formula, symmetry, system, theory, remark, maximum zone-center phonon frequency (no LO-TO splitting) [cm^-1], experiment
rock-salt lithium chloride, -, "+2% uniaxial strain along [111], other dimensions held", r²SCAN, doubtful; without LO-TO splitting, 198, "LiCl (Fm-3m): highest zone-centre phonon 201 cm⁻¹ (film, far-infrared transmission)"
In₃GaTe₄, #121, -, PBEsol, without LO-TO splitting, 203, -
TiZrN₂, #123, -, PBEsol, without LO-TO splitting, 582, -
YPb2NbO6, Amm2, -, MACE-MPA-0 (machine-learned potential), without LO-TO splitting, 732, -
Ge₂Si, #119, -1% biaxial strain in the (001) plane, r²SCAN, without LO-TO splitting, 413, -
tungsten(VI) oxide (WO₃), #221, +1.5% biaxial strain in the (110) plane, PBE, without LO-TO splitting, 566, -
TiBiAl₂O₆, #146, -, SevenNet-0 (machine-learned potential), without LO-TO splitting, 676, -
BeCdSSe, R3m, -, PBEsol, without LO-TO splitting, 581, -
Ga₂Al₃P₄As, #44, -, MACE-MPA-0 (machine-learned potential), without LO-TO splitting, 434, -
GeSSe, -, nanosheet, CHGNet 0.3.0 (machine-learned potential), without LO-TO splitting, 318, -
lanthanum hexaboride (LaB₆), #221, at 2 GPa, LDA, without LO-TO splitting, 1310, "LaB6 (Pm-3m) at ambient pressure: highest zone-centre phonon 1234 cm⁻¹ (powder, Raman scattering)"
Si₅Ge₃, #215, at 1 GPa, PBEsol, without LO-TO splitting, 473, -
rock-salt TiN, Fm-3m, -3% biaxial strain in the (001) plane, LDA, without LO-TO splitting, 651, -
cassiterite (stannic oxide), -, +3% biaxial strain in the (001) plane, PBE+D3, without LO-TO splitting, 654, "unstrained SnO2 (rutile, P42/mnm): highest zone-centre phonon 779.2 cm⁻¹ (powder, Raman)"
vacancy-ordered double perovskite caesium hafnium iodide, -, +2% biaxial strain in the (110) plane, r²SCAN, without LO-TO splitting, 150, -
TaMn₂ Laves phase, -, +1.6% biaxial strain in the (0001) plane, r²SCAN, without LO-TO splitting, 285, -